Calculated properties

## AlZr2 [I4/mcm], ε_biax = +0.5% in the (001) plane
r2SCAN results
D(E) averaged from about 0.2 eV below to about 0.2 eV above E_F: 1.021 states/eV per atom
energy relative to the unstrained structure: 0.643 meV atom⁻¹
average in-plane stress (tensile positive): 0.659 GPa

## MoN2Ta [P-6m2]
PBE results
volume: 10.5 Å³/atom

## MoP [P-6m2], +1% biaxial strain in the (10-10) plane
r2SCAN results
minimum optical phonon frequency ω_min at the Γ point (imaginary modes negative): 384.6 1/cm

## HfN6Ti5 [P-31m]
PBE results
D(E) averaged from about 0.4 eV below to about 0.4 eV above E_F: 0.469 states/eV per atom

## gallium monoarsenide
PBEsol results
mass per unit volume: 5.293 g/cc
⟨d_NN⟩: 2.452 Å
a-axis lattice constant: 5.662 Å
average distance from the As site to its 4 nearest neighbors: 2.452 Å
measured: density = 5.3169 g/cm³ (single crystal, 298 K), a = 5.653 Å (zincblende, 300 K)

## Al6NbTi [C2/m], ε_biax = -2.4% in the (100) plane
PBEsol results
volume: 15.0 Å³/atom

## CoFeNi6 [P4/mmm]
PBEsol results
net magnetic moment μ: 1.05 μB per atom

## AlCu [R-3m], ε_biax = -1% in the (0001) plane
MACE-MPA-0 (machine-learned potential) results
energy relative to the unstrained structure: 1.698 meV atom⁻¹
average in-plane stress (tensile positive): -2.038 GPa

## pseudobrookite iron(III) titanate, ε_biax = +1.5% in the (100) plane
PBEsol results
a-axis lattice constant: 3.657 Å
lattice parameter b: 10.02 Å
lattice parameter c: 9.974 Å
mass per unit volume: 4.356 g/cc
⟨d_NN⟩: 1.913 Å
d_min(Ti–first shell): 1.885 Å
measured: Fe2TiO5 (Cmcm): a = 3.73, b = 9.796, c = 9.98 Å (diffraction, on the paper's own axes); unstrained Fe2TiO5 (pseudobrookite, Cmcm): density = 4.39 g/cm³

## ordered Ge0.25Si0.75O2 [C2]
PBE0 results
calculated min. direct gap: 7.335 eV

## Ga2AlAs2Sb [Imm2]
PBEsol results
minimum optical phonon frequency ω_min at the Γ point (imaginary modes negative): 58.59 1/cm

## B2 AuY [Pm-3m], lattice fixed to that of YZn
PET-OMAD-S (machine-learned potential) results
longitudinal sound velocity v_l (polycrystalline): 3.671 km s⁻¹
v_t (polycrystal): 1.828 km s⁻¹
Debye temperature from elastic constants: 218.5 K

## hexagonal cadmium monosulfide, biaxially strained by +2% in the (10-10) plane, cell otherwise fixed
PBEsol results
⟨d_NN⟩: 2.554 Å
d_min(S–first shell): 2.554 Å
longest S bond length in the first coordination shell: 2.568 Å

## Hf2O8TiW [Cmm2], ε_[001] = -2.4%, uniaxial
PBEsol results
D(E) averaged from about 0.4 eV below to about 0.4 eV above E_F: 0.367 states/eV per atom
spin polarization ratio near the Fermi energy: 47.42 %
max. atomic spin moment m_s: 0.967 μ_B
energy relative to the unstrained structure: 6.981 meV atom⁻¹
σ (uniaxial, tension positive): -7.419 GPa

## CrTaTe4 [P2/m], uniaxial strain ∥ [010]: +2%, transverse dimensions constant
LDA results
net magnetic moment μ: 0.43 μB per atom

## manganese metagermanate [R3c], under 2.5 GPa pressure
PBEsol+U results
remark: not the ground state
volume: 10.0 Å³/atom
measured: MnGeO3 (Pbca) at ambient pressure: volume = 12.20 Å³/atom (diffraction)

## ZrHf3N4 [Cmmm]
revPBE results
D(E) averaged from about 0.2 eV below to about 0.2 eV above E_F: 0.297 states/eV per atom

## orthorhombic Ni3Ta, ε_[001] = +1.5%, uniaxial
PBE results
a-axis lattice constant: 4.229 Å
lattice parameter b: 5.093 Å
lattice parameter c: 4.621 Å
mass per unit volume: 11.91 g/cc
⟨d_NN⟩: 2.543 Å
d_min(Ta–first shell): 2.551 Å
measured: Ni3Ta (Pmmn): a = 4.24, b = 5.1, c = 4.52 Å (diffraction, on the paper's own axes)

## ZnSiN2 [R3m], -0.8% biaxial strain in the (0001) plane
PBE results
strain along the (0001) plane normal: 0.388 %

## 3C-carborundum [F-43m], ε_biax = -1% in the (111) plane
GFN1-xTB (tight binding) results
volume: 11.1 Å³/atom
measured: unstrained SiC (F-43m): volume = 10.35 Å³/atom (diffraction)

## molybdenum
PBEsol results
D(E) averaged from about 0.2 eV below to about 0.2 eV above E_F: 0.624 states/eV per atom
Hill-averaged shear modulus G_H: 125.0 GPa
Hill-averaged Young's modulus: 326.4 GPa
c11: 491.7 GPa
c12: 172.6 GPa
c44: 106.2 GPa
measured: shear modulus = 116 GPa (bcc), Young's modulus = 330 GPa (annealed), C11 = 463 GPa (bcc), C12 = 176 GPa (single crystal, 293 K, ultrasonic), C44 = 109 GPa (body-centered cubic, quoted earlier experiment)

## Mg2SnGeO6 [R3]
rigid-ion Morse (force field) results
minimum optical phonon frequency ω_min at the Γ point (imaginary modes negative): 189.4 1/cm

## CoFeMn [P3m1], ε_[11-20] = +2.4%, uniaxial
PBEsol results
remark: doubtful
a-axis lattice constant: 2.421 Å
lattice parameter c: 5.937 Å
mass per unit volume: 9.209 g/cc
⟨d_NN⟩: 2.406 Å
d_min(Fe–first shell): 2.398 Å
longest Fe bond length in the first coordination shell: 2.478 Å

## As2Co2IrNi [P-62m]
PBE results
net magnetic moment μ: 0.16 μB per atom